Relaxed structures from a DFT study of interstitial Pd in Sb2S3 (Pnma)

They can include metastable forms and reference structures, such as a clean host or a free molecule. Learned potentials proposed many of the starting structures, and made any amorphous part.

A periodic cell (PdS36Sb24), relaxed in r2SCAN+rVV10:
61
Lattice="0 0 -11.2231 0 -11.4668 0 -11.522 0 0" pbc="T T T"
Pd -4.742 -2.722 -10.879
Sb -9.618 -6.884 -10.493
Sb -1.937 -6.922 -10.463
Sb -5.776 -6.847 -10.524
S -9.664 -1.345 -10.222
S -6.03 -0.998 -10.098
S -1.834 -1.574 -10.035
S -9.617 -9.13 -9.47
S -5.772 -9.107 -9.537
S -1.915 -9.201 -9.448
Sb -7.684 -2.401 -9.03
Sb -11.388 -2.585 -8.914
S -7.67 -6.191 -8.753
S -11.521 -6.216 -8.713
S -3.831 -6.24 -8.739
Sb -3.595 -2.719 -8.563
S -3.836 -0.555 -7.373
S -11.457 -0.562 -7.339
S -7.723 -0.495 -7.33
Sb -3.812 -8.253 -7.199
Sb -11.488 -8.246 -7.237
Sb -7.651 -8.221 -7.234
S -5.744 -3.449 -6.603
S -1.829 -3.437 -6.587
S -9.52 -3.441 -6.537
S -1.904 -7.173 -5.937
S -9.564 -7.143 -5.947
S -5.733 -7.14 -5.939
Sb -5.718 -1.163 -5.66
Sb -9.596 -1.131 -5.626
Sb -1.833 -1.178 -5.533
Sb -7.695 -4.566 -4.928
Sb -11.445 -4.595 -4.846
Sb -3.784 -4.588 -4.798
S -7.701 -9.99 -4.577
S -3.869 -10.031 -4.581
S -0.029 -10.025 -4.583
S -3.814 -2.295 -3.863
S -0.006 -2.299 -3.9
S -7.68 -2.325 -3.822
Sb -1.943 -8.952 -3.301
Sb -9.631 -8.916 -3.298
Sb -5.786 -8.909 -3.323
S -5.701 -5.253 -3.094
S -9.593 -5.183 -3.109
S -1.831 -5.218 -3.123
Sb -5.972 -3.116 -1.903
S -1.926 -10.975 -1.768
S -9.608 -10.942 -1.807
S -5.768 -10.92 -1.783
Sb -9.672 -3.137 -1.591
Sb -1.866 -3.26 -1.474
S -7.687 -7.942 -1.077
S -11.512 -8.025 -1.04
S -3.826 -8.037 -1.004
S -3.57 -4.586 -0.376
S -7.74 -4.161 -0.398
S -11.427 -4.338 -0.266
Sb -7.643 -10.231 -0.062
Sb -11.494 -10.278 -0.038
Sb -3.824 -10.295 -0.011

A periodic cell (PdS36Sb24, charge +2), relaxed in r2SCAN+rVV10 with forces of up to 0.18 eV/Å left:
61
Lattice="0 0 -11.2231 0 -11.4668 0 -11.522 0 0" pbc="T T T"
Sb -5.62 -6.958 -10.76
Sb -1.582 -6.918 -10.685
Sb -9.441 -6.845 -10.558
S -5.872 -1.437 -10.158
S -9.752 -1.466 -10.095
S -2.075 -1.57 -10.044
S -5.696 -9.167 -9.616
S -1.844 -9.135 -9.559
S -9.446 -9.114 -9.52
Sb -4.044 -2.656 -9.039
S -3.662 -6.393 -8.938
S -7.603 -6.157 -8.894
S -11.4 -6.266 -8.824
Sb -0.058 -2.656 -8.761
Sb -7.823 -2.535 -8.847
Pd -4.801 -4.864 -7.692
Sb -7.571 -8.145 -7.425
S -3.935 -0.716 -7.363
Sb -11.398 -8.306 -7.281
Sb -3.659 -8.349 -7.312
S -0.069 -0.596 -7.318
S -7.763 -0.506 -7.348
S -9.664 -3.504 -6.557
S -1.953 -3.528 -6.503
S -5.491 -6.778 -6.355
S -6.096 -3.459 -6.419
S -9.503 -7.177 -6.039
S -1.804 -7.205 -6.031
Sb -9.658 -1.22 -5.593
Sb -5.776 -1.119 -5.643
Sb -1.945 -1.255 -5.548
Sb -0.07 -4.578 -4.835
S -11.463 -10.054 -4.684
S -7.592 -9.973 -4.66
S -3.815 -9.978 -4.671
Sb -7.793 -4.681 -4.64
Sb -3.848 -4.588 -4.609
S -7.772 -2.378 -3.754
S -3.919 -2.273 -3.781
S -0.07 -2.314 -3.826
Sb -9.526 -8.927 -3.465
Sb -1.85 -8.937 -3.45
Sb -5.699 -8.956 -3.261
S -9.711 -5.247 -2.965
S -1.965 -5.216 -2.979
S -5.798 -5.262 -2.943
S -1.836 -10.965 -1.851
S -9.548 -10.94 -1.861
S -5.686 -10.976 -1.813
Sb -5.846 -3.144 -1.573
Sb -9.645 -3.171 -1.544
Sb -1.935 -3.146 -1.48
S -7.598 -8.06 -1.113
S -3.756 -8.07 -1.133
S -11.413 -8.044 -1.109
S -7.734 -4.235 -0.269
Sb -11.424 -10.34 -0.178
S -0.062 -4.296 -0.248
S -3.895 -4.227 -0.224
Sb -3.73 -10.305 -0.053
Sb -7.611 -10.291 -0.026

A periodic cell (PdS36Sb24, charge +1, atomic moments summing to 0.8 μB), relaxed in r2SCAN+rVV10 with forces of up to 0.15 eV/Å left:
61
Lattice="0 0 -11.2231 0 -11.4668 0 -11.522 0 0" pbc="T T T"
Sb -3.824 -10.317 -11.209
Sb -1.912 -6.936 -10.459
Sb -9.658 -6.887 -10.324
Sb -5.682 -6.889 -10.323
S -5.822 -1.547 -10.254
S -1.978 -1.468 -10.261
S -9.625 -1.506 -10.245
S -9.532 -9.207 -9.503
S -1.872 -9.179 -9.418
S -5.709 -9.156 -9.343
Sb -3.891 -2.596 -9.022
Sb -0.054 -2.57 -8.997
Sb -7.725 -2.571 -8.876
S -11.477 -6.257 -8.621
S -7.69 -6.233 -8.624
S -3.766 -6.241 -8.618
S -3.878 -0.569 -7.465
S -0.036 -0.544 -7.461
S -7.719 -0.536 -7.444
Sb -7.605 -8.306 -7.196
Sb -3.802 -8.32 -7.193
Sb -11.498 -8.332 -7.129
S -9.636 -3.429 -6.713
S -5.808 -3.437 -6.707
S -1.965 -3.441 -6.708
S -5.71 -7.236 -5.906
S -1.841 -7.212 -5.887
S -9.555 -7.244 -5.827
Sb -9.666 -1.184 -5.671
Sb -5.788 -1.187 -5.666
Sb -1.984 -1.147 -5.737
Sb -0.209 -4.548 -5.055
Sb -7.743 -4.532 -5.034
Sb -3.915 -4.599 -4.942
S -3.782 -10.114 -4.586
S -0.009 -10.053 -4.536
S -7.644 -10.037 -4.518
S -7.703 -2.296 -3.969
S -3.905 -2.322 -3.955
S -0.04 -2.315 -3.96
Sb -9.524 -8.805 -3.422
Sb -5.686 -9.009 -3.252
Sb -1.923 -8.96 -3.31
S -9.704 -5.049 -3.268
S -5.773 -5.262 -3.246
S -1.972 -5.205 -3.215
Pd -8.659 -6.652 -1.978
S -5.674 -11.043 -1.753
S -9.558 -10.829 -1.756
S -1.911 -10.953 -1.736
Sb -5.798 -3.299 -1.705
Sb -1.954 -3.199 -1.649
Sb -9.672 -3.096 -1.643
S -7.291 -8.147 -0.932
S -3.803 -8.01 -0.9
S -0.028 -7.992 -0.94
S -7.798 -4.562 -0.617
S -3.846 -4.345 -0.406
S -0.012 -4.296 -0.412
Sb -7.72 -10.413 -0.017
Sb -0.002 -10.27 0

A periodic cell (PdS36Sb24), relaxed in r2SCAN+rVV10:
61
Lattice="0 0 -11.2231 0 -11.4668 0 -11.522 0 0" pbc="T T T"
Sb -9.597 -6.89 -10.472
Sb -5.789 -6.89 -10.49
Sb -1.886 -6.884 -10.462
S -5.912 -1.308 -10.283
S -9.599 -1.37 -10.2
S -1.812 -1.354 -10.211
S -5.754 -9.155 -9.507
S -1.913 -9.162 -9.499
S -9.594 -9.143 -9.467
Sb -3.851 -2.448 -9.172
Sb -7.702 -2.501 -8.98
Sb -11.499 -2.526 -8.914
S -3.833 -6.329 -8.704
S -7.655 -6.234 -8.712
S -0.008 -6.238 -8.703
Pd -3.73 -4.332 -7.42
S -11.465 -0.511 -7.371
S -7.678 -0.523 -7.374
S -3.844 -0.533 -7.399
Sb -11.492 -8.289 -7.21
Sb -7.658 -8.278 -7.213
Sb -3.813 -8.366 -7.143
S -1.699 -3.418 -6.692
S -9.57 -3.467 -6.578
S -5.87 -3.477 -6.63
S -9.574 -7.171 -5.949
S -5.72 -7.217 -5.92
S -1.9 -7.232 -5.909
Sb -5.723 -1.194 -5.683
Sb -1.906 -1.171 -5.67
Sb -9.569 -1.176 -5.618
Sb -11.468 -4.57 -4.867
Sb -7.694 -4.573 -4.857
Sb -3.844 -4.724 -4.7
S -11.52 -10.029 -4.577
S -7.708 -10.025 -4.574
S -3.862 -10.022 -4.54
S -3.803 -2.37 -3.931
S -11.521 -2.3 -3.887
S -7.659 -2.318 -3.853
Sb -9.609 -8.923 -3.32
Sb -5.791 -8.903 -3.305
Sb -1.921 -8.915 -3.316
S -9.589 -5.195 -3.081
S -5.784 -5.238 -3.022
S -1.855 -5.234 -3.049
S -9.598 -10.931 -1.788
S -5.767 -10.924 -1.785
S -1.901 -10.933 -1.783
Sb -9.582 -3.158 -1.586
Sb -1.865 -3.16 -1.613
Sb -5.762 -3.136 -1.622
S -11.51 -7.986 -1.001
S -7.68 -7.974 -1.017
S -3.832 -7.999 -1.044
S -11.494 -4.265 -0.31
S -7.651 -4.245 -0.319
S -3.805 -4.215 -0.329
Sb -11.511 -10.27 -0.038
Sb -7.666 -10.27 -0.038
Sb -3.829 -10.246 -0.046

A periodic cell (PdS36Sb24), relaxed in r2SCAN+rVV10:
61
Lattice="0 0 -11.2231 0 -11.4668 0 -11.522 0 0" pbc="T T T"
Sb -11.464 -10.344 -11.176
Sb -5.794 -6.952 -10.583
Sb -9.551 -6.911 -10.507
Sb -1.899 -6.932 -10.468
S -9.643 -1.469 -10.183
S -5.794 -1.499 -10.183
S -1.954 -1.469 -10.192
S -9.626 -9.204 -9.563
S -5.808 -9.207 -9.509
S -1.915 -9.212 -9.508
Sb -7.718 -2.58 -8.893
Sb -3.872 -2.581 -8.927
Sb -0.03 -2.548 -8.901
S -11.452 -6.262 -8.805
S -7.697 -6.311 -8.777
S -3.827 -6.273 -8.761
Sb -4.08 -8.417 -7.548
S -7.702 -0.56 -7.407
S -3.858 -0.567 -7.401
S -0.024 -0.531 -7.38
Sb -7.778 -8.346 -7.223
Sb -11.489 -8.195 -7.127
S -5.771 -3.524 -6.68
S -9.605 -3.461 -6.641
S -1.92 -3.444 -6.604
S -5.837 -7.335 -6.051
S -1.648 -6.83 -6.059
S -9.522 -7.139 -5.912
Sb -5.751 -1.244 -5.668
Sb -9.595 -1.211 -5.625
Sb -1.927 -1.179 -5.629
Pd -2.824 -8.659 -5.32
Sb -7.72 -4.596 -4.893
Sb -3.869 -4.629 -4.9
Sb -0.045 -4.558 -4.85
S -7.744 -10.134 -4.63
S -4.04 -10.423 -4.46
S -11.457 -9.949 -4.492
S -3.867 -2.366 -3.922
S -7.704 -2.338 -3.89
S -0.013 -2.275 -3.833
Sb -5.774 -9.078 -3.412
Sb -9.508 -8.943 -3.315
S -5.766 -5.269 -3.144
S -9.601 -5.242 -3.112
S -1.927 -5.239 -3.124
Sb -1.712 -8.895 -2.981
S -9.58 -10.983 -1.781
S -5.812 -11.031 -1.768
S -1.92 -11.042 -1.768
Sb -5.751 -3.258 -1.603
Sb -9.589 -3.224 -1.616
Sb -1.913 -3.229 -1.591
S -11.48 -8.096 -1.047
S -7.638 -8.094 -1.006
S -3.844 -8.097 -1.043
S -11.511 -4.311 -0.343
S -7.66 -4.342 -0.336
S -3.832 -4.348 -0.329
Sb -7.708 -10.386 -0.06
Sb -3.837 -10.375 -0.072

A periodic cell (PdS36Sb24), relaxed in r2SCAN+rVV10:
61
Lattice="0 0 -11.2231 0 -11.4668 0 -11.522 0 0" pbc="T T T"
Sb -5.816 -6.887 -10.573
Sb -1.924 -6.935 -10.619
Sb -9.567 -6.882 -10.529
S -9.591 -1.355 -10.21
S -1.944 -1.391 -10.236
S -5.84 -1.333 -10.203
S -1.919 -9.177 -9.575
S -9.623 -9.134 -9.516
S -5.739 -9.129 -9.513
Sb -3.79 -2.671 -9.069
Sb -0.086 -2.661 -9.079
Sb -7.699 -2.52 -9.042
S -7.682 -6.237 -8.77
S -3.781 -6.237 -8.783
S -0.053 -6.222 -8.766
Pd -1.968 -4.529 -8.288
S -7.694 -0.559 -7.368
S -3.773 -0.64 -7.376
S -0.057 -0.642 -7.384
Sb -7.661 -8.278 -7.261
Sb -3.81 -8.252 -7.216
Sb -11.514 -8.243 -7.212
S -9.627 -3.537 -6.558
S -5.717 -3.527 -6.575
S -1.886 -3.479 -6.263
S -9.576 -7.165 -5.976
S -5.737 -7.159 -5.991
S -1.9 -7.142 -5.931
Sb -9.613 -1.241 -5.678
Sb -5.757 -1.24 -5.677
Sb -1.925 -1.079 -5.642
Sb -7.66 -4.575 -4.847
Sb -11.458 -4.603 -4.739
Sb -3.844 -4.594 -4.748
S -7.701 -10.028 -4.635
S -3.872 -10.006 -4.604
S -0.009 -10.003 -4.606
S -7.671 -2.303 -3.882
S -3.863 -2.318 -3.773
S -11.476 -2.334 -3.747
Sb -9.602 -8.925 -3.363
Sb -5.798 -8.918 -3.368
Sb -1.939 -8.915 -3.33
S -9.521 -5.22 -3.014
S -5.786 -5.209 -3.015
S -1.909 -5.242 -2.994
S -9.579 -10.93 -1.81
S -5.794 -10.921 -1.811
S -1.931 -10.938 -1.811
Sb -1.904 -3.124 -1.665
Sb -9.554 -3.136 -1.596
Sb -5.771 -3.132 -1.593
S -11.51 -8.026 -1.084
S -3.861 -8.019 -1.079
S -7.67 -7.983 -1.02
S -11.485 -4.213 -0.321
S -3.837 -4.205 -0.309
S -7.651 -4.253 -0.25
Sb -3.866 -10.275 -0.055
Sb -0.014 -10.278 -0.06
Sb -7.696 -10.301 -0.048

A periodic cell (PdS36Sb24), relaxed in r2SCAN+rVV10:
61
Lattice="0 0 -11.2231 0 -11.4668 0 -11.522 0 0" pbc="T T T"
Sb -9.565 -6.903 -10.497
Sb -5.742 -6.939 -10.511
Sb -1.949 -6.801 -10.499
S -5.772 -1.47 -10.172
S -1.985 -1.513 -10.182
S -9.63 -1.444 -10.152
S -9.57 -9.198 -9.589
S -5.842 -9.219 -9.563
S -1.492 -9.031 -9.527
Sb -3.886 -2.704 -8.99
Sb -7.712 -2.558 -8.894
Sb -0.026 -2.57 -8.899
S -3.815 -6.358 -8.768
S -7.679 -6.244 -8.764
S -11.43 -6.169 -8.739
Pd -2.929 -10.416 -8.524
S -3.902 -0.709 -7.377
S -7.713 -0.54 -7.366
S -0.053 -0.54 -7.389
Sb -11.465 -8.21 -7.238
Sb -3.82 -8.405 -7.081
Sb -7.68 -8.186 -7.097
S -5.785 -3.455 -6.581
S -1.926 -3.482 -6.602
S -9.626 -3.44 -6.616
S -1.876 -7.205 -5.981
S -9.564 -7.088 -5.874
S -5.889 -7.038 -5.843
Sb -9.673 -1.17 -5.646
Sb -1.968 -1.212 -5.623
Sb -5.915 -1.209 -5.534
Sb -7.676 -4.599 -4.863
Sb -3.844 -4.566 -4.851
Sb -11.52 -4.571 -4.849
S -7.645 -10.023 -4.604
S -3.864 -10.038 -4.637
S -0.015 -10.018 -4.583
S -7.716 -2.272 -3.874
S -3.861 -2.309 -3.852
S -0.021 -2.293 -3.879
Sb -5.767 -8.912 -3.36
Sb -1.914 -8.969 -3.285
Sb -9.615 -8.916 -3.306
S -9.602 -5.187 -3.089
S -5.776 -5.184 -3.096
S -1.918 -5.219 -3.097
S -9.567 -10.992 -1.883
S -5.741 -10.959 -1.825
S -1.964 -10.996 -1.801
Sb -9.595 -3.175 -1.56
Sb -5.778 -3.156 -1.601
Sb -1.903 -3.182 -1.603
S -11.505 -8.071 -1.159
S -7.672 -8.044 -1.095
S -3.776 -8.045 -0.918
S -11.497 -4.277 -0.318
S -7.674 -4.274 -0.316
S -3.839 -4.283 -0.346
Sb -11.48 -10.332 -0.156
Sb -7.716 -10.29 -0.064
Sb -3.954 -10.347 -0.001

A periodic cell (PdS36Sb24, charge +3, atomic moments summing to 0.8 μB), relaxed in r2SCAN+rVV10 with forces of up to 0.11 eV/Å left:
61
Lattice="0 0 -11.2231 0 -11.4668 0 -11.522 0 0" pbc="T T T"
Sb -11.293 -10.286 -11.182
Sb -9.323 -6.957 -10.525
Sb -5.48 -7.001 -10.373
Sb -1.673 -6.909 -10.36
S -9.734 -1.459 -10.131
S -5.891 -1.526 -10.146
S -2.244 -1.304 -10.113
Pd -3.634 -10.886 -9.565
S -9.457 -9.276 -9.526
S -5.5 -9.34 -9.355
S -1.717 -9.199 -9.276
Sb -7.828 -2.587 -8.867
Sb -4.015 -2.671 -8.834
Sb -0.136 -2.438 -8.77
S -7.476 -6.393 -8.729
S -11.345 -6.259 -8.693
S -3.686 -6.231 -8.621
S -7.814 -0.529 -7.374
S -3.967 -0.535 -7.424
S -0.168 -0.42 -7.331
Sb -11.353 -8.271 -7.161
Sb -7.58 -8.365 -7.099
Sb -3.671 -8.266 -7.125
S -9.816 -3.372 -6.71
S -5.866 -3.428 -6.633
S -2.041 -3.406 -6.586
S -9.419 -7.152 -5.905
S -5.678 -7.194 -5.881
S -1.714 -7.17 -5.864
Sb -9.759 -1.131 -5.651
Sb -6.027 -1.195 -5.577
Sb -2.039 -1.178 -5.518
Sb -3.991 -4.529 -4.863
Sb -0.134 -4.517 -4.869
Sb -7.831 -4.553 -4.782
S -7.606 -10.039 -4.55
S -3.756 -9.922 -4.618
S -11.364 -10.013 -4.547
S -7.82 -2.226 -3.91
S -0.135 -2.246 -3.862
S -3.977 -2.298 -3.822
Sb -5.69 -8.749 -3.508
Sb -1.768 -8.793 -3.446
Sb -9.491 -8.903 -3.236
S -9.712 -5.158 -3.088
S -5.921 -5.202 -3.115
S -2.021 -5.21 -3.129
S -5.672 -10.98 -1.954
S -1.772 -11.011 -2.012
S -9.459 -10.967 -1.736
Sb -2.041 -3.222 -1.631
Sb -9.719 -3.195 -1.45
Sb -5.868 -3.218 -1.504
S -3.678 -7.954 -1.174
S -11.415 -8.048 -0.971
S -7.487 -8.061 -0.942
Sb -3.688 -10.286 -0.758
S -3.94 -4.329 -0.309
S -0.131 -4.276 -0.268
S -7.789 -4.343 -0.247
Sb -7.551 -10.339 -0.002

A periodic cell (PdS72Sb48, charge +2), relaxed in r2SCAN+rVV10:
121
Lattice="0 11.4668 -11.2231 0 -11.4668 -11.2231 -11.522 0 -11.2231" pbc="T T T"
Sb -11.479 3.241 -29.657
Sb -9.601 -1.108 -28.134
S -7.642 1.434 -27.047
S -11.451 1.473 -26.992
S -7.762 -2.245 -26.414
Sb -9.54 2.575 -25.764
S -9.653 -5.188 -25.58
S -9.612 6.263 -25.488
S -5.703 0.489 -24.439
S -9.533 0.522 -24.234
Sb -9.645 -3.191 -24.019
Sb -5.829 -3.185 -23.952
S -11.44 3.443 -23.464
S -11.479 -7.992 -23.429
S -7.533 3.399 -23.432
Sb -3.737 1.185 -23.191
S -7.77 -4.332 -22.753
S -7.691 7.157 -22.718
Sb -11.46 1.15 -22.528
Sb -7.654 1.148 -22.437
Sb -11.38 -10.19 -22.344
Sb -9.457 -6.892 -21.739
Sb -9.373 4.522 -21.737
Sb -5.552 4.431 -21.644
S -5.928 -1.571 -21.365
S -9.648 -1.452 -21.407
S -2.251 -1.289 -21.355
S -9.604 10.021 -21.367
Pd -3.691 0.524 -20.797
S -9.465 2.229 -20.763
S -9.557 -9.179 -20.722
S -5.568 2.101 -20.631
S -1.722 2.428 -20.517
Sb -7.808 -2.643 -20.121
Sb -3.979 -2.641 -20.077
Sb -7.678 8.917 -20.128
S -7.609 -6.271 -19.957
Sb -0.004 -2.417 -19.966
S -7.504 5.088 -19.965
S -11.377 5.201 -19.979
S -3.754 -6.229 -19.944
S -11.381 -6.143 -19.882
S -3.765 5.223 -19.868
S -7.653 10.981 -18.656
S -7.789 -0.588 -18.583
S -3.945 -0.532 -18.642
S -0.08 -0.356 -18.6
Sb -11.4 3.193 -18.46
Sb -7.651 -8.25 -18.385
Sb -7.595 3.115 -18.332
Sb -3.758 3.214 -18.324
S -9.734 8.15 -18.043
S -1.965 -3.385 -17.86
S -5.766 8.034 -17.874
S -9.693 -3.482 -17.759
S -5.82 -3.443 -17.828
S -5.694 -7.201 -17.164
S -9.502 4.301 -17.178
S -9.482 -7.119 -17.094
S -5.731 4.29 -17.095
S -1.847 4.317 -17.101
Sb -9.706 -1.181 -16.858
Sb -5.796 10.303 -16.905
Sb -5.964 -1.213 -16.776
Sb -1.947 -1.151 -16.802
Sb -3.932 -4.546 -16.065
Sb -0.083 -4.532 -16.116
Sb -3.87 6.917 -16.119
Sb -7.791 -4.593 -16.029
Sb -7.69 6.899 -16.023
S -3.771 -9.956 -15.911
S -11.412 1.449 -15.838
S -7.626 1.444 -15.751
S -3.78 1.464 -15.769
S -0.025 -2.24 -15.166
S -7.711 -2.278 -15.077
S -3.874 -2.286 -15.081
S -3.895 9.158 -15.083
Sb -5.711 -8.805 -14.762
Sb -1.815 -8.819 -14.742
Sb -9.539 2.551 -14.481
Sb -5.684 2.567 -14.513
Sb -1.856 2.569 -14.505
S -1.912 -5.203 -14.367
S -5.781 -5.222 -14.315
S -2.002 6.227 -14.306
S -5.865 6.276 -14.335
S -1.804 -10.968 -13.246
S -5.696 0.524 -12.997
S -1.869 0.525 -13.014
S -9.562 0.541 -12.949
Sb -1.985 8.271 -12.893
Sb -5.78 -3.206 -12.761
Sb -1.953 -3.189 -12.813
Sb -9.646 -3.176 -12.717
S -3.715 -7.938 -12.404
S -7.62 3.437 -12.217
S -3.765 3.45 -12.235
S -3.834 -4.316 -11.551
S -3.926 7.168 -11.555
S -0.021 -4.293 -11.549
S -0.077 7.247 -11.519
Sb -7.573 1.147 -11.267
Sb -3.772 1.192 -11.232
Sb -5.613 4.568 -10.476
Sb -1.737 4.577 -10.494
Sb -1.724 -6.812 -10.324
S -5.737 -1.458 -10.194
S -1.929 -1.434 -10.207
S -5.673 2.3 -9.476
S -1.841 2.32 -9.479
Sb -3.847 -2.545 -8.922
Sb -0.048 -2.538 -8.947
S -3.826 -0.524 -7.402
S -0.052 -0.543 -7.377
Sb -3.75 3.165 -7.308
S -1.942 -3.473 -6.565
S -1.81 4.264 -5.98
Sb -1.983 -1.19 -5.606
Sb -0.042 -4.576 -4.823
S -0.066 -2.324 -3.795

A periodic cell (PdS72Sb48, charge +4), relaxed in r2SCAN+rVV10:
121
Lattice="0 11.4668 -11.2231 0 -11.4668 -11.2231 -11.522 0 -11.2231" pbc="T T T"
Sb -11.433 -2.459 -31.103
Sb -9.528 -1.108 -28.134
S -7.749 1.428 -27.08
S -7.726 -2.265 -26.378
S -11.493 -2.241 -26.338
Sb -9.601 2.556 -25.722
S -9.617 -5.178 -25.498
S -9.586 6.284 -25.507
S -5.812 0.457 -24.547
S -9.615 0.513 -24.213
Sb -5.743 -3.178 -24.072
Sb -9.575 -3.17 -23.916
Sb -3.838 1.147 -23.382
S -11.498 3.438 -23.432
S -7.607 3.386 -23.439
S -11.519 -4.314 -22.721
S -7.629 -4.229 -22.724
S -7.682 7.141 -22.731
Sb -11.428 -10.325 -22.453
Sb -7.763 1.147 -22.445
Sb -9.698 -6.948 -21.763
Sb -9.493 4.521 -21.754
Sb -5.687 4.432 -21.594
S -9.619 -1.47 -21.351
S -5.485 -1.25 -21.354
S -2.19 -1.252 -21.358
S -9.585 9.987 -21.353
Pd -3.837 0.5 -20.934
S -9.681 -9.241 -20.763
S -9.517 2.225 -20.763
S -5.676 2.106 -20.59
S -2 2.108 -20.584
Sb -7.646 8.888 -20.164
S -7.765 -6.254 -19.981
Sb -3.835 -2.624 -20.018
S -7.568 5.095 -19.957
S -11.428 5.218 -19.975
S -3.835 -6.198 -19.949
Sb -7.762 -2.451 -19.882
S -3.839 5.171 -19.841
S -7.618 10.95 -18.661
S -3.837 -0.494 -18.61
S -7.653 -0.379 -18.553
S -0.021 -0.379 -18.561
Sb -7.747 -8.257 -18.468
Sb -11.444 3.208 -18.468
Sb -7.65 3.138 -18.274
Sb -0.021 3.137 -18.277
Sb -3.836 3.171 -18.248
S -9.488 -3.321 -18.053
S -9.708 8.138 -18.053
S -5.762 -3.383 -17.81
S -1.915 -3.387 -17.809
S -5.748 8.017 -17.849
S -5.809 -7.202 -17.212
S -9.641 -7.14 -17.158
S -9.555 4.325 -17.153
S -5.776 4.314 -17.062
S -1.9 4.312 -17.065
Sb -9.67 -1.104 -16.902
Sb -5.747 10.31 -16.897
Sb -5.83 -1.167 -16.713
Sb -1.831 -1.169 -16.722
Sb -3.84 6.967 -16.237
S -3.836 -9.944 -15.967
Sb -7.659 -4.559 -16.011
Sb -0.019 -4.561 -16.009
Sb -3.838 -4.54 -16.047
Sb -7.664 6.884 -15.982
S -11.452 1.435 -15.858
S -7.673 1.474 -15.736
S -3.834 1.491 -15.73
S -0.005 1.472 -15.74
S -11.477 -2.262 -15.15
S -3.837 -2.284 -15.051
S -7.703 -2.239 -15.116
S -3.84 9.158 -15.116
Sb -5.801 -8.787 -14.852
Sb -1.877 -8.78 -14.853
Sb -9.602 2.555 -14.495
Sb -5.745 2.596 -14.459
Sb -1.926 2.599 -14.457
S -5.81 6.268 -14.352
S -1.872 6.262 -14.353
S -5.783 -5.207 -14.329
S -1.893 -5.205 -14.326
S -1.865 -11.008 -13.324
S -9.585 0.505 -12.994
S -5.742 0.532 -12.987
S -1.929 0.531 -12.989
Sb -1.935 8.288 -12.855
Sb -9.624 -3.172 -12.704
Sb -5.763 -3.175 -12.719
Sb -1.919 -3.174 -12.718
S -3.839 -7.983 -12.504
S -0.07 -8.081 -12.212
S -7.695 3.43 -12.209
S -3.834 3.466 -12.215
S -3.839 -4.353 -11.559
S -3.837 7.165 -11.619
S -0.048 7.236 -11.509
Sb -7.648 1.146 -11.246
Sb -3.832 1.191 -11.247
Sb -0.026 1.155 -11.247
Sb -5.796 4.601 -10.472
Sb -1.867 4.599 -10.471
Sb -1.99 -7.034 -10.367
S -5.735 -1.466 -10.23
S -1.941 -1.464 -10.23
S -5.774 2.336 -9.458
S -1.9 2.338 -9.453
Sb -3.836 -2.565 -8.945
Sb -0.029 -2.566 -8.931
S -0.106 -6.376 -8.738
S -3.839 -0.531 -7.437
S -0.059 -0.508 -7.43
Sb -3.837 3.173 -7.362
S -1.935 -3.448 -6.626
S -1.863 4.262 -5.988
Sb -1.935 -1.156 -5.676
Sb -0.023 -4.577 -4.761
